Calculated properties

Within DFT-HSE06, BiNiNO (P4/nmm) (at 12 GPa) is found to have a computed energy band gap of 0.0 eV. Within DFT-HSE06, Ag2VPO6 (C2/m) is found to have a computed energy band gap of 3.4 eV. Within DFT-r2SCAN, BiCoSr2O6 (I4/m) is found to have a computed energy band gap of 0.0 eV. Within AM05, Ga2In2BAs5 (Cm) (+1% uniaxial strain along [100]) (remark: doubtful: the gap is so narrow that the bands may be crossed or inverted) is found to have a computed energy band gap of 0.1 eV. ZnHg3Te4 (Amm2) was studied in DFT-HSE06, where its computed energy band gap equals 0.4 eV. La2Cu2AlGa5 (Amm2) (+2.4% uniaxial strain along [001], other dimensions held) was studied in DFT-r2SCAN, where its computed energy band gap equals 0.0 eV. Within rev-vdW-DF2, C22H18O2 (P-1) (at 1 GPa) is found to have a computed energy band gap of 1.9 eV. Within HSE06+D3(BJ), Al2Se3S2 (Cm) is found to have a computed energy band gap of 1.9 eV. Within evGW0@r2SCAN, Li3VO4 (I-43m) is found to have a computed energy band gap of 5.3 eV. In experiments on Li3VO4 (Pmn21), the optical gap is 3.87 eV (single crystal, UV-visible transmission edge). LaAlO (P4/nmm) (-1% biaxial strain in the (001) plane) was studied in DFT-HSE06, where its computed energy band gap equals 0.0 eV. Within PBEsol+DMFT, MnGaCu2Se4 (I-42m) is found to have a computed energy band gap of 0.0 eV. C2H10N2O5 (P21212) (+2.4% biaxial strain in the (100) plane, other dimensions held) was studied in HSE06+D3, where its computed energy band gap equals 5.2 eV. C8H14O4 (P1) (at 1 GPa) was studied in HSE06+D3(BJ), where its computed energy band gap equals 6.8 eV. Within DFT-r2SCAN, AgK2AsSeS3 (Cm) is found to have a computed energy band gap of 1.3 eV. Within DFT-PBEsol, K3SeO4F (P-43m) (on the lattice of K3TeO4F) is found to have a computed energy band gap of 4.1 eV. IrBa2O6 (Fm-3m) (+1.5% biaxial strain in the (110) plane) was studied in DFT-r2SCAN, where its computed energy band gap equals 0.0 eV. Bi7PS12 (Pm) was studied in B3LYP, where its computed energy band gap equals 1.9 eV. Within DFT (LDA), nickelous oxide (NiO) (I4/mmm) (spins parallel) is found to have a computed energy band gap of 0.0 eV. As measured, NiO (phase not stated) has a band gap of 3.7 eV (from high-temperature measurements, conductivity and photoconductivity). Within DFT-PBEsol, AuSi2 (I4/mmm) is found to have a computed energy band gap of 0.0 eV. Within DFT-PBEsol, Sn2NiAuCu (P3m1) is found to have a computed energy band gap of 0.0 eV. Within GAM, chalcopyrite zinc germanium diphosphide (I-42d) (-1% biaxial strain in the (110) plane) is found to have a computed energy band gap of 1.6 eV. When unstrained ZnGeP2 (I-42d) is measured, the band gap is 2.0 eV (single crystal, absorption edge and electroreflectance). Cu2NiTi (P21/m) was studied in SG4, where its computed energy band gap equals 0.0 eV. Within WC, Ga8P7Sb (I-42m) (+1.6% biaxial strain in the (001) plane, other dimensions held) is found to have a computed energy band gap of 1.0 eV. In2PSb (P-4m2) (at 3 GPa) was studied in DFT-HSE06, where its computed energy band gap equals 0.0 eV.